{"compound": "MoMgF6", "space_group": "C2/m", "system": "2D sheet, layer number N = 1", "method": "HSE06+D3", "largest atomic spin magnetic moment [Bohr magnetons]": 1.743}
{"compound": "delafossite CuYO2", "space_group": "R-3m", "system": "Rh dopant on a Cu site, doped with 25% rhodium", "method": "GAM", "remark": "doubtful: differences from other cells or methods may come from unequal k-meshes, smearings or other settings", "largest atomic spin magnetic moment [Bohr magnetons]": 1.601}
{"compound": "Sr3CoPtO6", "space_group": "R-3c", "method": "r2SCAN+rVV10", "largest atomic spin magnetic moment [Bohr magnetons]": 2.606}
{"compound": "ErRbO2", "space_group": "R-3m", "method": "r2SCAN+SOC", "largest atomic spin magnetic moment [Bohr magnetons]": 2.833}
{"compound": "Li3IrO4", "space_group": "P-1", "method": "r2SCAN meta-GGA", "largest atomic spin magnetic moment [Bohr magnetons]": 0.908}
{"compound": "NiV2F12", "space_group": "P-1", "system": "sheet, 2 layers", "method": "r2SCAN+rVV10", "largest atomic spin magnetic moment [Bohr magnetons]": 1.754}
{"compound": "NiCdRb2F6", "space_group": "Fm-3m", "method": "mBJ", "remark": "not the ground state", "largest atomic spin magnetic moment [Bohr magnetons]": 1.864}
{"compound": "1T-SnS2", "system": "Ta dopant on a Sn site, 1 in every 9 substituted", "method": "r2SCAN+rVV10", "largest atomic spin magnetic moment [Bohr magnetons]": 0.398}
{"compound": "Cu2CoSc3", "space_group": "Cmmm", "system": "(0 1 0) surface plane, film thickness 6.7 Å", "method": "DFT (PBEsol)", "remark": "doubtful", "largest atomic spin magnetic moment [Bohr magnetons]": 0.257}
{"compound": "RhCs4O4", "space_group": "I4/m", "system": "(1 0 0) surface plane, film thickness 8.6 Å", "method": "r2SCAN+D3(BJ)", "remark": "not the ground state", "largest atomic spin magnetic moment [Bohr magnetons]": 1.443}
{"compound": "VMoWSe6", "system": "2D sheet", "method": "HSEsol", "largest atomic spin magnetic moment [Bohr magnetons]": 1.202}
{"compound": "perovskite FeSrO3", "method": "HSE06 hybrid DFT", "largest atomic spin magnetic moment [Bohr magnetons]": 3.667, "experiment": "ordered moment 2.96 μB (cubic perovskite, single crystal, for Fe, 2 K, single-crystal neutron diffraction)"}
{"compound": "Pt3Fe", "space_group": "P6_3/mmc", "system": "(0001) surface plane, film thickness 8.9 Å", "method": "TASK", "largest atomic spin magnetic moment [Bohr magnetons]": 3.671}
{"compound": "SnFeLa2O6", "space_group": "R-3", "method": "BEEF-vdW", "remark": "not the ground state", "largest atomic spin magnetic moment [Bohr magnetons]": 3.553}
{"compound": "CrGe2F6", "space_group": "P-1", "method": "rVV10", "largest atomic spin magnetic moment [Bohr magnetons]": 3.248}
{"compound": "Sn4Cu3CaO12", "space_group": "Im-3", "method": "DFT (PBEsol)", "largest atomic spin magnetic moment [Bohr magnetons]": 0.600}
{"compound": "VSiO3", "system": "film, in (001) orientation,, about 10 Å thick, orientation given in the ordered crystal's axes, with sulfur in place of the outermost oxygen", "method": "DFT (PBEsol)", "largest atomic spin magnetic moment [Bohr magnetons]": 2.291}
{"compound": "CoSrSeO6", "space_group": "P312", "system": "(11-20) surface plane, film thickness 9.7 Å", "method": "r2SCAN meta-GGA", "largest atomic spin magnetic moment [Bohr magnetons]": 1.943}
{"compound": "NiAg2Cu4", "space_group": "I4mm", "system": "(100) surface, 4.1 Å film", "method": "DFT (PBEsol)", "largest atomic spin magnetic moment [Bohr magnetons]": 0.593}
{"compound": "FeCd4OTe3Se", "space_group": "P1", "method": "r2SCAN meta-GGA", "largest atomic spin magnetic moment [Bohr magnetons]": 3.398, "mixing enthalpy with respect to I-4 Cd4FeOSe4 and I-4 Cd4FeOTe4 [meV atom⁻¹]": 5.505}
{"compound": "TlFeBr3", "space_group": "Pnma", "system": "(001) surface, 7.5 Å film", "method": "r2SCAN+rVV10", "largest atomic spin magnetic moment [Bohr magnetons]": 3.601}
{"compound": "BaH5O3Br", "space_group": "P4/nmm", "system": "S dopant on a Br site, 1 in every 4 substituted", "method": "r2SCAN+D3(BJ)", "remark": "doubtful", "largest atomic spin magnetic moment [Bohr magnetons]": 0.861}
{"compound": "CuF3", "system": "2D sheet", "method": "r2SCAN meta-GGA", "largest atomic spin magnetic moment [Bohr magnetons]": 1.204}
{"compound": "InCrO3", "space_group": "R-3", "system": "(0001) surface, 9.4 Å film", "method": "r2SCAN meta-GGA", "largest atomic spin magnetic moment [Bohr magnetons]": 2.579}